- Al (space group Fm-3m): GGA-PBEsol volume per atom 16.2 A^3/atom [measured: volume = 16.41 Å³/atom (diffraction)]
- cubic Ca₄MgPb₃Ge₄ (space group P4̄3m, #215): GGA-PBE electronic density of states near the Fermi level (within about 0.4 eV) 0.510 states/eV per atom, highest phonon frequency at q = 0 for the cell used in the calculation 185.9 1/cm
- hexagonal Sc₂Al (101̄0) (space group P6₃/mmc, #194), 8.4 Å thick film: r²SCAN calculated electronic band gap 0.00 eV
- rhombohedral ScCl₃ (space group R3̄, #148), substitutional Zr on the Sc site, doped with 12.5% zirconium: r2SCAN+D3(BJ) unit cell dimension a 6.358 angstrom, c-axis length 17.56 angstrom, average distance from the impurity site to the 6 nearest atoms 2.534 angstrom, atomic volume change ΔΩ/Ω_0 0.314 %
- monoclinic Ag₂InSn (space group P2₁/m, #11): PET-OMat-S (machine-learned potential) (remark: doubtful: it relaxed to a cell whose proportions differ from the given one's by over 8%) enthalpy of formation 0.01 eV atom⁻¹
- trigonal CuInO₂ (space group P3m1, #156): GGA-PBEsol volume per atom 13.6 A^3/atom [measured: CuInO2 (R-3m): volume = 13.60 Å³/atom (diffraction)]
- tetragonal GeSi₅N₈ (space group I4̄, #82), neutral missing Si atom (site 2 of 2), 28-atom supercell: HSE03 calculated widest gap in the density of states around E_F 2.421 eV, calculated energy gap between occupied and unoccupied states 1.109 eV, net μ_spin per cell 4 μB, max. atomic spin moment m_s 0.512 μB
- TaNb2VO8 (space group P-1): r²SCAN electronic density of states near the Fermi level (within about 0.4 eV) 0.340 states/eV per atom, spin polarization ratio near the Fermi energy 64.68 %, max. atomic spin moment m_s 2.223 μB
- monoclinic Ti₂Ta₂NbVSi₁₂ (space group C2, #5): GGA-PBE calculated electronic band gap 0.00 eV
- orthorhombic CoNiCu (010) (space group Imm2, #44), 5.4 Å thick film: GGA-PBEsol electronic density of states near the Fermi level (within about 0.2 eV) 1.362 states/eV per atom, spin polarization ratio near the Fermi energy -75.34 %, max. atomic spin moment m_s 1.890 μB
- tetragonal Zn₄Se₂TeS (space group I4̄2m, #121), neutral Se-on-S antisite, 32-atom host supercell, chemical potentials taken from the elemental phases: PET-OMat-S (machine-learned potential) E_form 0.19 eV
- PbGeAs2 (space group Cm), sheet, 1 layer: LDA (remark: doubtful) ionisation energy 5.08 eV